According to r2SCAN+rVV10, Sn3S4Se2 (No. 12) (remark: doubtful: it includes the strain energy of another functional's geometry) has an enthalpy of formation of -0.53 eV atom⁻¹.
At the LAK level, Nb3MoRu2 (No. 123) (remark: doubtful: it includes the strain energy of another functional's geometry) shows an enthalpy of formation of -0.24 eV atom⁻¹.
According to DFT-r2SCAN, defect chalcopyrite ZnGa2Se4 has an enthalpy of formation of -0.77 eV atom⁻¹.
At the BLYP level, ZnIn4Sb4S (No. 160) (remark: doubtful: it includes the strain energy of another functional's geometry) shows an enthalpy of formation of -0.22 eV atom⁻¹.
At the AM05 level, TaPd (No. 123) shows an enthalpy of formation of -0.31 eV atom⁻¹.
According to DFT-HSE06, CsNbO3 (No. 160) has an enthalpy of formation of -2.37 eV atom⁻¹.
At the SOGGA level, Ba2Ca2As2O (No. 139) shows an enthalpy of formation of -1.72 eV atom⁻¹.
According to DFT-r2SCAN, Ru3Zr2Si (No. 164) has an enthalpy of formation of -0.74 eV atom⁻¹.
According to MS0, Be4IrTl (F-43m) has an enthalpy of formation of -0.03 eV atom⁻¹.
At the rVV10 level, BiGa3Te6 (R3m) shows an enthalpy of formation of -0.15 eV atom⁻¹.
At the MACE-MPA-0 (machine-learned potential) level, Y6Pb3O2 (I4/mmm) shows an enthalpy of formation of -1.45 eV atom⁻¹.
According to DFT-r2SCAN, KSeO2H (P21/m) has an enthalpy of formation of -0.96 eV atom⁻¹.
According to DFT-HSE06, NbW2C2N (Amm2) has an enthalpy of formation of -0.48 eV atom⁻¹.
According to WC, ZrScInAl (No. 139) (remark: doubtful: it includes the strain energy of another functional's geometry) has an enthalpy of formation of -0.44 eV atom⁻¹.
In the lab, OsSi2 (Cmce) shows a formation enthalpy of -24.6 kcal/mol, or -0.356 eV/atom (298 K). According to RPA@PBEsol, OsSi2 (P4/mmm) (remark: doubtful: it includes the strain energy of another functional's geometry) has an enthalpy of formation of -0.16 eV atom⁻¹.
According to DFT-r2SCAN, In5NP2As2 (R3m) has an enthalpy of formation of -0.19 eV atom⁻¹.
At the r2SCAN+D3(BJ) level, In3BP3Sb (No. 38) shows an enthalpy of formation of -0.12 eV atom⁻¹.
Measurements on NaNbO3 (orthorhombic perovskite, Pbcm) find a formation enthalpy of -1299 kJ/mol, or -2.692 eV/atom (powder, 298 K, oxide melt solution calorimetry with thermochemical cycle). According to DFT-PBEsol, ilmenite NaNbO3 has an enthalpy of formation of -2.56 eV atom⁻¹.
According to AM05, Cu2ZnAl2Se5 (No. 8) (remark: doubtful: it includes the strain energy of another functional's geometry) has an enthalpy of formation of -0.53 eV atom⁻¹.
According to DFT-r2SCAN, HfS2 (No. 14) has an enthalpy of formation of -1.73 eV atom⁻¹.
According to DFT (LDA), Ti6Zn2AlIn3 (No. 107) (remark: doubtful: it includes the strain energy of another functional's geometry) has an enthalpy of formation of -0.24 eV atom⁻¹.
According to DFT (LDA), MgGaScSe2Te2 (C2) has an enthalpy of formation of -0.81 eV atom⁻¹.
At the DFT-HSE06 level, Ti3In (No. 59) (remark: doubtful: it includes the strain energy of another functional's geometry) shows an enthalpy of formation of -0.15 eV atom⁻¹.
According to revTPSS, YMoN3 (P21/m) (remark: doubtful: it includes the strain energy of another functional's geometry) has an enthalpy of formation of -0.86 eV atom⁻¹.